Crystal	Symmetry	System	experiment	Theory	Computed bandgap [eV]
Cd2HgMg2S5	R3m	-	-	HISS	2.37
ordered Mg0.25Zn0.75Te	P-42m	in the MnZn3Te4 lattice	unstrained Mg0.25Zn0.75Te (alloy, F-43m): band gap = 2.4 eV (UV-vis-NIR transmittance)	HISS	2.72
AlCu2InS4	I-42m	ε_[001] = -1.5%, uniaxial	-	DFT (LDA)	0.38
AlFe3Ga2	P4/mmm	-	-	AM05	0.00
Nb3Ag2	I4/mmm	-	-	optB88-vdW	0.00
Cd2MgS3	I-4m2	ε_[001] = +1%, uniaxial	-	DD-r2SCANH	3.28
CuGaSnZr	P-1	-	-	MS-PBEl	0.00
caesium tetrachlorozincate	I4/mmm	-	-	PBE0	5.54
Ga2Se2Te	C2/m	-	-	HSE12s	0.00
ordered In0.5Ga0.5At3	C2	-	-	HSE06+D3(BJ)	1.18
AlAs2In3Sb2	P3m1	ε_[0001] = -2%, uniaxial	-	HSEsol	0.24
AlCuPdRh	F-43m	at 6 GPa	-	hybrid DFT (HSE06)	0.00